Y2C electride (R-3m): theory against experiment

### Lattice constant c
| source | value | notes |
|---|---|---|
| experiment | 17.964 Å | diffraction |
| experiment | 17.96 Å | CdCl2 type, rhombohedral |
| revTPSS | 18.29 Å | calculated |
| DFT-PBEsol | 18.21 Å | calculated |
| MS2 | 18.26 Å | calculated |
| hybrid DFT (HSE06) | 18.34 Å | calculated |
| PBE0 | 18.16 Å | calculated |
| revPBE+D3 | 18.02 Å | calculated |
| BLYP | 18.52 Å | calculated |
| LAK | 18.43 Å | calculated |
| optB86b-vdW | 18.19 Å | calculated |
| DFT (LDA) | 18.12 Å | calculated |
| rev-vdW-DF2 | 18.21 Å | calculated |
| B3LYP | 18.24 Å | calculated |
| DFT (r2SCAN) | 18.39 Å | calculated |
| DFT-PBE | 18.38 Å | calculated |

### Band gap
| source | value | notes |
|---|---|---|
| experiment | 0 eV | metallic, no gap |
| B3LYP | 0.40 eV | calculated |
| HSEsol | 0.00 eV | calculated |
| rev-vdW-DF2 | 0.00 eV | calculated |
| hybrid DFT (HSE06) | 0.00 eV | calculated |
| RPBE | 0.00 eV | calculated |
| mBEEF | 0.00 eV | calculated |
| DFT (LDA) | 0.00 eV | calculated |
| DFT (r2SCAN) | 0.00 eV | calculated |
| optPBE-vdW | 0.00 eV | calculated |
| vdW-DF-C09 | 0.00 eV | calculated |
| HSE06+D3 | 0.00 eV | calculated |
| DFT-PBEsol | 0.00 eV | calculated |
| BEEF-vdW | 0.00 eV | calculated |
| PBE0 | 0.53 eV | calculated |

### Volume
| source | value | notes |
|---|---|---|
| experiment | 22.71 Å³/atom | diffraction |
| revTPSS | 22.86 Å³/atom | calculated |
| r2SCAN+SOC | 23.16 Å³/atom | calculated |
| DFT-PBE | 23.04 Å³/atom | calculated |
| DFT-PBEsol | 22.28 Å³/atom | calculated |
| hybrid DFT (HSE06) | 23.06 Å³/atom | calculated |
| MS-B86bl | 23.38 Å³/atom | calculated |
| optB88-vdW | 22.68 Å³/atom | calculated |
| r2SCAN+D4 | 22.99 Å³/atom | calculated |
| rev-vdW-DF2 | 22.51 Å³/atom | calculated |
| PET-OMATPES (a learned potential that was trained on r2SCAN), at its own relaxed structure and not DFT's | 23.19 Å³/atom | calculated |
| PBE+D3 | 22.29 Å³/atom | calculated |
| PBE0 | 23.03 Å³/atom | calculated |
| revPBE | 23.51 Å³/atom | calculated |
| HSE06+D3 | 22 Å³/atom | calculated |

### Lattice constant a
| source | value | notes |
|---|---|---|
| experiment | 3.617 Å | anti-CdCl2 type |
| experiment | 3.625 Å | diffraction |
| experiment | 3.616 Å | - |
| RPBE | 3.64 Å | calculated |
| DFT-PBE | 3.6 Å | calculated |
| rVV10 | 3.625 Å | calculated |
| PBE0 | 3.631 Å | calculated |
| DFT (r2SCAN) | 3.619 Å | calculated |
| BEEF-vdW | 3.614 Å | calculated |
| r2SCAN+D3 | 3.604 Å | calculated |
| DFT-PBEsol | 3.565 Å | calculated |
| hybrid DFT (HSE06) | 3.611 Å | calculated |
| SCAN | 3.614 Å | calculated |
| vdW-DF-cx | 3.577 Å | calculated |
| revTPSS | 3.604 Å | calculated |
| optB86b-vdW | 3.584 Å | calculated |
| DFT (LDA) | 3.524 Å | calculated |